Computed values

r2SCAN predicts that an isolated sheet of LaTe3 (on the lattice of ThTe3) (remark: without LO-TO splitting) has a highest Γ-point phonon frequency of 206 cm⁻¹. MACE-MPA-0 (machine-learned potential) predicts that CsBiTi2O6 (space group P4/mmm) (remark: without LO-TO splitting) has a highest Γ-point phonon frequency of 735 cm⁻¹. PBE+D3(BJ) gives wurtzite ZnSe (space group P63mc) (remark: without LO-TO splitting) a highest Γ-point phonon frequency of 217 cm⁻¹. Experimentally, ZnSe (zinc blende, F-43m) has a highest zone-centre phonon of 205 cm⁻¹ (powder, 300 K, Raman scattering). PBEsol gives cubic perovskite BiAlO3 (space group Pm-3m) (at 6 GPa) (remark: without LO-TO splitting) a highest Γ-point phonon frequency of 744 cm⁻¹. AM05 gives elpasolite Cs2LiYCl6 (remark: without LO-TO splitting) a highest Γ-point phonon frequency of 272 cm⁻¹. MACE-MPA-0 (machine-learned potential) gives SbMoN (space group P4/nmm) (remark: without LO-TO splitting) a highest Γ-point phonon frequency of 471 cm⁻¹. MACE-MPA-0 (machine-learned potential) predicts that YSc2InN4 (space group P4/mmm) (remark: without LO-TO splitting) has a highest Γ-point phonon frequency of 629 cm⁻¹. r2SCAN gives IrSb3 (space group Im-3) (-2.4% uniaxial strain along [111]) (remark: without LO-TO splitting) a highest Γ-point phonon frequency of 216 cm⁻¹. PET-OMat-S (machine-learned potential) gives Ru2Co2Cu3Al7 (space group P4mm) (remark: without LO-TO splitting) a highest Γ-point phonon frequency of 382 cm⁻¹. PET-OMat-S (machine-learned potential) predicts that YScPb (space group I4/mmm) (remark: without LO-TO splitting) has a highest Γ-point phonon frequency of 202 cm⁻¹. SevenNet-l3i5 (machine-learned potential) predicts that InGa2AlO6 (space group Cm) (remark: without LO-TO splitting) has a highest Γ-point phonon frequency of 762 cm⁻¹. PBE gives ordered HgS0.5Se0.5 (space group P3m1) (remark: without LO-TO splitting) a highest Γ-point phonon frequency of 225 cm⁻¹. PET-OMat-S (machine-learned potential) predicts that an isolated sheet of ordered SnSe0.5S1.5 (+3% biaxial strain in its plane) (remark: without LO-TO splitting) has a highest Γ-point phonon frequency of 309 cm⁻¹. PBEsol+D3 gives ordered GaTe0.5Se0.5 (space group R3m) (remark: without LO-TO splitting) a highest Γ-point phonon frequency of 303 cm⁻¹. PBE predicts that ordered Zr0.5Ti0.5O2 (space group I-4m2) (-2% biaxial strain in the (001) plane) (remark: without LO-TO splitting) has a highest Γ-point phonon frequency of 682 cm⁻¹. Experiment gives unstrained Zr0.5Ti0.5O2 (alloy, Pbcn) a highest zone-centre phonon of 799 cm⁻¹ (Raman spectroscopy). PET-MAD-S 1.6 (machine-learned potential) gives CdZnPF (space group P-6m2) (remark: without LO-TO splitting) a highest Γ-point phonon frequency of 364 cm⁻¹. PBEsol predicts that GaAl2As3 (space group P3m1) (+1.5% biaxial strain in the (0001) plane) (remark: without LO-TO splitting) has a highest Γ-point phonon frequency of 364 cm⁻¹. MACE-MPA-0 (machine-learned potential) predicts that CaZrO2S (space group P4/mmm) (remark: without LO-TO splitting) has a highest Γ-point phonon frequency of 471 cm⁻¹. PET-OMat-S+D3(BJ) (machine-learned potential) predicts that ordered GaTe0.25Se0.5S0.25 (space group R3m) (remark: without LO-TO splitting) has a highest Γ-point phonon frequency of 306 cm⁻¹. r2SCAN gives Pb2SnTiO6 (space group Pmm2) (remark: without LO-TO splitting) a highest Γ-point phonon frequency of 723 cm⁻¹. optB88-vdW predicts that BN (space group P-6m2) (remark: without LO-TO splitting) has a highest Γ-point phonon frequency of 1340 cm⁻¹. Experiment gives BN (hexagonal, AA' stacking, P63/mmc) a highest zone-centre phonon of 1366 cm⁻¹ (Raman spectroscopy). PBEsol predicts that Pb3S2Se (space group Immm) (-1.5% uniaxial strain along [100]) (remark: without LO-TO splitting) has a highest Γ-point phonon frequency of 206 cm⁻¹. PBE gives TiCoMoAl (space group F-43m) (remark: without LO-TO splitting) a highest Γ-point phonon frequency of 319 cm⁻¹. PET-OMAD-S (machine-learned potential) gives SnSi5 (space group P3m1) (+2.4% biaxial strain in the (0001) plane) (remark: without LO-TO splitting) a highest Γ-point phonon frequency of 467 cm⁻¹. PBE gives gamma-CuI (remark: without LO-TO splitting) a highest Γ-point phonon frequency of 125 cm⁻¹. Measurements on CuI (F-43m) find a highest zone-centre phonon of 133 cm⁻¹ (single crystal, 80 K, Raman). PET-OMat-S (machine-learned potential) gives MnCoAgGe (space group F-43m) (remark: without LO-TO splitting) a highest Γ-point phonon frequency of 202 cm⁻¹. SevenNet-0 (machine-learned potential) gives SrFe2ZrO6 (space group P4/mmm) (remark: without LO-TO splitting) a highest Γ-point phonon frequency of 728 cm⁻¹. PET-OMAD-S (machine-learned potential) gives tetragonal TlSe (remark: without LO-TO splitting) a highest Γ-point phonon frequency of 190 cm⁻¹. PBEsol gives AgBiF4 (space group Cmmm) (remark: without LO-TO splitting) a highest Γ-point phonon frequency of 426 cm⁻¹. r2SCAN gives Au3NbSe4 (space group P-43m) (remark: without LO-TO splitting) a highest Γ-point phonon frequency of 265 cm⁻¹. PBE gives Li2TiMoO6 (space group R3) (on the lattice of Li2HfMoO6) (remark: without LO-TO splitting) a highest Γ-point phonon frequency of 850 cm⁻¹. revPBE predicts that BaAl2Te4 (space group I422) (remark: without LO-TO splitting) has a highest Γ-point phonon frequency of 337 cm⁻¹.